First-principles data

- Zr3NbTa6Si8 in P1: HSE calculated band gap 0.00 eV
- HgO in P63mc: HSE06+D3(BJ) electronic density of states near the Fermi level (within about 0.2 eV) 0.044 states/eV per atom
- Cu2SiSe4 in I-42m, biaxially strained by +2.4% in the (110) plane: DFT-LDA electronic density of states near the Fermi level (within about 0.2 eV) 0.807 states/eV per atom
- orthorhombic NiGe, ε_[001] = -1%, uniaxial: PET-OMAD-S (machine-learned potential) average volume per atom 13.1 Å^3/atom; vs experiment: unstrained NiGe (Pnma): volume = 13.40 Å³/atom (diffraction)
- CaLaAg2Pb2 in P-3m1: MACE-MPA-0 (machine-learned potential) stiffness matrix element C44 22.76 GPa, Poisson's ratio from the Hill-averaged bulk and shear moduli 0.253, longitudinal sound velocity v_l (polycrystalline) 2.893 km/s, S-wave velocity of the polycrystalline material 1.664 km/s, Debye characteristic temperature from elastic data 183.3 K
- Fe5Co2Ni in R3m, +2.4% biaxial strain in the (0001) plane: r²SCAN average volume per atom 11.9 Å^3/atom
- Ag2CuIn2 in C2/m, under biaxial strain of +3% in the (010) plane, other dimensions fixed: r²SCAN calculated band gap 0.00 eV
- Ta2In2C in R-3m: HSE calculated band gap 0.00 eV
- ordered Ti1.5Hf1.5C2 in P3m1: HSE average volume per atom 13.8 Å^3/atom
- ordered Cd0.25Hg0.75S0.75Te0.25 in R3m: GGA-PBEsol stiffness matrix element C44 12.51 GPa, Poisson's ratio from the Hill-averaged bulk and shear moduli 0.377, longitudinal sound velocity v_l (polycrystalline) 3.210 km/s, S-wave velocity of the polycrystalline material 1.428 km/s, Debye characteristic temperature from elastic data 159.0 K
- SnMoO4 in I4_1md: mBEEF electronic density of states near the Fermi level (within about 0.4 eV) 0.151 states/eV per atom, spin polarization P close to the Fermi level 99.92 %, highest spin magnetic moment among all atomic sites 1.815 μB
- Y2NiZn in P2_1/m, ε_[001] = -1.6%, uniaxial: r²SCAN first-shell Y bond distance (max.) 3.112 Å, average transverse strain 0.563 %